{"compound": "C3H5N3O8", "space_group": "Cmc21", "system": "-1.5% biaxial strain in the (001) plane", "method": "rVV10", "calculated lowest direct band-gap energy E_dir [eV]": 3.447}
{"compound": "Cd3ZnS2Se2", "space_group": "P3m1", "method": "DFT-PBEsol", "mean atomic volume [Å^3/atom]": 25}
{"compound": "Ti2TaMoC3", "space_group": "P1", "method": "DFT (r2SCAN)", "mean atomic volume [Å^3/atom]": 12}
{"compound": "Hf9Ni11", "space_group": "I4/m", "method": "hybrid DFT (HSE06)", "density of states N(E) averaged over approximately EF ± 0.4 eV [states/eV per atom]": 0.428}
{"compound": "PtGeS", "space_group": "Pca2_1", "method": "DFT-PBEsol", "calculated bandgap energy [eV]": 0.8}
{"compound": "MoW3Te8", "space_group": "Cm", "method": "optB88-vdW", "remark": "doubtful: it includes the strain energy of another functional's geometry", "E_f [eV/atom]": -0.1}
{"compound": "BeZnGe2As4", "space_group": "I-42m", "method": "DFT (r2SCAN)", "remark": "doubtful: the gap is so narrow that the bands may be crossed or inverted", "calculated lowest direct band-gap energy E_dir [eV]": 0.325}
{"compound": "CaBr2", "space_group": "Pnma", "method": "hybrid DFT (HSE06)", "Hill-averaged shear modulus GH [GPa]": 6.77, "Young's modulus E in the Hill approximation [GPa]": 16.95, "isotropic Poisson ratio (VRH)": 0.252, "speed of sound (longitudinal, polycrystalline) [km/s]": 2.546, "shear sound speed (polycrystalline) [km/s]": 1.466, "Debye temperature from elastic constants [K]": 148.0}
{"compound": "Hf4SnS9Se", "space_group": "P3m1", "system": "under 2 GPa", "method": "r²SCAN+D3(BJ)", "me* [m0]": 0.55}
{"compound": "BiSbOS2", "space_group": "P4/nmm", "method": "DFT (LDA)", "E_f [eV/atom]": -0.8}
{"compound": "Co3Pt2Cu2", "space_group": "C2/m", "method": "DFT-PBEsol", "net magnetization [Bohr magnetons per atom]": 0.8}
{"compound": "Mo2N", "space_group": "P-31m", "measured": "Mo2N (I41/amd): volume 11.76 Å³/atom (diffraction)", "method": "OFR2", "mean atomic volume [Å^3/atom]": 12}
{"compound": "TiRu6Al", "space_group": "Pmm2", "method": "hybrid DFT (HSE06)", "calculated bandgap energy [eV]": 0.0}
{"compound": "RbMg4Sb3", "space_group": "P4/mmm", "method": "DFT (r2SCAN)", "calculated bandgap energy [eV]": 1.2}
{"compound": "TaMo3Ir2Co2", "space_group": "Fmm2", "method": "PET-OMat-S (machine-learned potential)", "mean atomic volume [Å^3/atom]": 14}
{"compound": "WB4", "space_group": "Immm", "system": "+1.12% shear strain between [100] and [010]", "method": "hybrid DFT (HSE06)", "calculated bandgap energy [eV]": 0.0}
{"compound": "K2AlF6", "space_group": "P-3m1", "method": "SevenNet-0 (machine-learned potential)", "C44 [GPa]": 8.29, "isotropic Poisson ratio (VRH)": 0.328, "speed of sound (longitudinal, polycrystalline) [km/s]": 4.297, "shear sound speed (polycrystalline) [km/s]": 2.174, "Debye temperature from elastic constants [K]": 295.5}
{"compound": "Ni2GeSi", "space_group": "Pmc2_1", "system": "+1.6% uniaxial deformation along [100]", "method": "DFT (r2SCAN)", "remark": "doubtful: the k-mesh, or the interpolation on it, may be too coarse", "density of states N(E) averaged over approximately EF ± 0.2 eV [states/eV per atom]": 0.265}
{"compound": "Ba2GaAl", "space_group": "R3m", "method": "DFT (r2SCAN)", "mean atomic volume [Å^3/atom]": 40}
{"compound": "Ga4TeSe5", "space_group": "C2", "method": "DFT-PBEsol", "mean atomic volume [Å^3/atom]": 22}
{"compound": "Ni4Rh5Zn", "space_group": "P4/mmm", "method": "LAK", "remark": "doubtful: it includes the strain energy of another functional's geometry", "E_f [eV/atom]": 0.1}
{"compound": "Ge2S2TeSe", "space_group": "Pmc21", "method": "SCAN+rVV10", "density of states N(E) averaged over approximately EF ± 0.4 eV [states/eV per atom]": 0.218}
{"compound": "Ba2LuRuO6", "space_group": "Fm-3m", "method": "hybrid DFT (HSE06)", "calculated bandgap energy [eV]": 2.1}
{"compound": "Cd6S5Te", "space_group": "R3", "system": "under 6 GPa", "method": "DFT (r2SCAN)", "mean atomic volume [Å^3/atom]": 25}
{"compound": "CuAl3As2Se2", "space_group": "P-4m2", "method": "DFT-PBEsol", "C13 [GPa]": 57.41, "C33 [GPa]": 100.1, "C44 [GPa]": 42.88, "isotropic Poisson ratio (VRH)": 0.301, "speed of sound (longitudinal, polycrystalline) [km/s]": 5.253, "shear sound speed (polycrystalline) [km/s]": 2.801}
{"compound": "TaCo4Ge5", "space_group": "P4/mmm", "method": "HISS", "mean atomic volume [Å^3/atom]": 13}
{"compound": "NbMoIr2Co4", "space_group": "Cmmm", "method": "BEEF-vdW", "density of states N(E) averaged over approximately EF ± 0.2 eV [states/eV per atom]": 0.737, "near-EF spin polarization [%]": 12.04, "highest spin magnetic moment among all atomic sites [μB]": 0.355}
{"compound": "ScF3", "space_group": "P63/mmc", "system": "on the lattice of YF3", "method": "SCAN", "remark": "doubtful", "me* [m0]": 4.60}
{"compound": "YPt4Ag", "space_group": "F-43m", "method": "PET-OMat-S (machine-learned potential)", "bulk modulus K [GPa]": 161}
{"compound": "C6H3I2NSe3", "space_group": "P-1", "method": "GW (G₀W₀@HSE06)", "calculated lowest direct band-gap energy E_dir [eV]": 1.867}
{"compound": "Ta4SnC2S", "space_group": "P-6m2", "method": "DFT (LDA)", "remark": "doubtful: it includes the strain energy of another functional's geometry", "E_f [eV/atom]": -0.7}
{"compound": "Sr2Cr2O5", "space_group": "Pmmm", "system": "no spin", "method": "optB86b-vdW", "remark": "doubtful: it includes the strain energy of another functional's geometry", "E − E(FM start) [meV per Cr atom]": 204.7}